Simulation summary

LDA gives Ni2Ga (P63/mmc) (remark: doubtful) a N(E) within ~0.2 eV of EF of 0.471 states/eV per atom.

PBE+D3(BJ) predicts that AgGaSSe (Cm) (in the InGaSSe lattice) has a N(E) within ~0.2 eV of EF of 0.555 states/eV per atom and an average Fermi velocity of 3.072 10⁵ m/s.

PBEsol gives Cu2Mn2AsBi (P4mm) a N(E) within ~0.2 eV of EF of 0.575 states/eV per atom, a spin polarization near EF of -36.45 % and a maximum site-projected spin moment of 3.690 μ_B.

PBEsol gives fluorite-type AuAl₂ (under an applied pressure of 10 GPa) a N(E) within ~0.2 eV of EF of 0.289 states/eV per atom, an average Fermi velocity of 11.04 10⁵ m/s, an isotropically averaged Drude plasma energy of 7.779 eV and a direction-averaged ρλ of 9.761 10⁻¹⁶ Ω m².

MS2 predicts that CuSn (P6₃/mmc) (in the AuSn lattice) has a N(E) within ~0.2 eV of EF of 0.406 states/eV per atom and an average Fermi velocity of 10.32 10⁵ m/s.

r2SCAN+rVV10 gives SbB₃N₄ (P-6m2) a N(E) within ~0.2 eV of EF of 0.286 states/eV per atom.

optB86b-vdW predicts that Ni₃Au₃Sn₂ (R-3m) ((11-20) biaxial strain, ε = +1.5%) has a N(E) within ~0.2 eV of EF of 0.461 states/eV per atom.

LDA gives NiCu (P-6m2) (remark: doubtful) a N(E) within ~0.2 eV of EF of 1.258 states/eV per atom.

r2SCAN gives CdH2 (Fm-3m) a N(E) within ~0.2 eV of EF of 0.260 states/eV per atom and an average Fermi velocity of 4.320 10⁵ m/s.

PBEsol predicts that MoPtMn₂ (F-43m) has a N(E) within ~0.2 eV of EF of 1.177 states/eV per atom, an average Fermi velocity of 2.460 10⁵ m/s, a spin polarization near EF of -12.02 % and a maximum site-projected spin moment of 3.034 μ_B.

PW91 gives InGaNAs (R3m) a N(E) within ~0.2 eV of EF of 0.106 states/eV per atom.

Experimentally, NiI2 (R-3m) at ambient pressure has an ordered moment of 1.6 μB (for Ni, at 4.2 K). rev-vdW-DF2 gives NiI₂ (R-3m) (under an applied pressure of 3 GPa) a N(E) within ~0.2 eV of EF of 0.816 states/eV per atom, an average Fermi velocity of 2.641 10⁵ m/s, a spin polarization near EF of 6.00 % and a maximum site-projected spin moment of 1.017 μ_B.

LDA predicts that MnPTe₃ (C2/m) ((001) biaxial strain, ε = -3%) has a N(E) within ~0.2 eV of EF of 0.488 states/eV per atom and a maximum site-projected spin moment of 2.195 μ_B.

r2SCAN gives an ultrathin sheet of TiSSe a N(E) within ~0.2 eV of EF of 0.158 states/eV per atom.

WC gives NbOTe (Pmn2₁) a N(E) within ~0.2 eV of EF of 0.625 states/eV per atom.

r2SCAN predicts that CuAl3 (P4/mmm) has a N(E) within ~0.2 eV of EF of 0.281 states/eV per atom, an average Fermi velocity of 10.66 10⁵ m/s, a VRH shear modulus G of 60.74 GPa, an E_VRH of 153.0 GPa, an energy difference ΔE with respect to the C2/m phase of -47.48 meV atom⁻¹ and a Poisson's ratio (Voigt–Reuss–Hill average) of 0.259.

rSCAN predicts that Si2GeSn (P3m1) has a N(E) within ~0.2 eV of EF of 0.175 states/eV per atom.

PBEsol predicts that HgTe (P6₃/mmc) (remark: doubtful: it relaxed to a cell whose proportions differ from the given one's by over 8%) has a N(E) within ~0.2 eV of EF of 0.347 states/eV per atom, an average Fermi velocity of 3.234 10⁵ m/s and an energy difference ΔE with respect to the P3121 phase of 103.8 meV atom⁻¹.

r2SCAN+rVV10 predicts that MoAg (P4/mmm) (under biaxial strain of +2.4% in the (001) plane, other dimensions fixed) has a N(E) within ~0.2 eV of EF of 0.738 states/eV per atom and an average Fermi velocity of 5.756 10⁵ m/s.

PBE gives NbWGeSi₃ (Cm) (under an applied pressure of 8 GPa) a N(E) within ~0.2 eV of EF of 0.257 states/eV per atom.

r2SCAN+D3(BJ) gives TaWAs₂Cl₂ (P-6m2) (under an applied pressure of 2 GPa) a N(E) within ~0.2 eV of EF of 0.509 states/eV per atom.

PBE gives Ta₂Ru₂IrCo₃ (C2/m) (under biaxial strain of +1.5% in the (001) plane, other dimensions fixed) a N(E) within ~0.2 eV of EF of 1.003 states/eV per atom.

vdW-DF-C09 gives Ru₅Pt₃ (P-6m2) ((0001) biaxial strain, ε = -2%) a N(E) within ~0.2 eV of EF of 1.053 states/eV per atom.

PBE gives WSiC₂ (P3m1) a N(E) within ~0.2 eV of EF of 0.389 states/eV per atom.

LDA predicts that VNbSe₄ (P-6m2) has a N(E) within ~0.2 eV of EF of 0.825 states/eV per atom, a spin polarization near EF of -15.47 % and a maximum site-projected spin moment of 0.572 μ_B.

RPBE+SOC gives Pt₃Cd (Pm-3m) a N(E) within ~0.2 eV of EF of 0.930 states/eV per atom.

PBEsol gives RhNiAl₂ (C2/m) a N(E) within ~0.2 eV of EF of 0.583 states/eV per atom, an average Fermi velocity of 4.296 10⁵ m/s, a VRH shear modulus G of 65.05 GPa, an E_VRH of 173.2 GPa, a Poisson's ratio (Voigt–Reuss–Hill average) of 0.331 and a polycrystalline longitudinal elastic wave velocity vl of 6.124 km/s.

PBEsol predicts that LaCuSn (P6₃/mmc) (remark: doubtful) has a N(E) within ~0.2 eV of EF of 0.280 states/eV per atom.

PBEsol predicts that Mo₃C₂P (R32) has a N(E) within ~0.2 eV of EF of 0.289 states/eV per atom.

PBE predicts that WVN₂ (P3m1) has a N(E) within ~0.2 eV of EF of 0.707 states/eV per atom and an average Fermi velocity of 2.290 10⁵ m/s.

PBE predicts that rutile-type RuO₂ has a N(E) within ~0.2 eV of EF of 0.585 states/eV per atom, a VRH shear modulus G of 99.02 GPa, an E_VRH of 263.2 GPa, a second-order elastic constant C11 of 294.1 GPa, a second-order elastic constant C12 of 237.9 GPa and a second-order elastic constant C13 of 189.4 GPa.

LDA predicts that NdZn₂Si₂ (I4/mmm) (under an applied pressure of 4 GPa) has a N(E) within ~0.2 eV of EF of 2.529 states/eV per atom, a spin polarization near EF of 82.26 % and a maximum site-projected spin moment of 3.264 μ_B.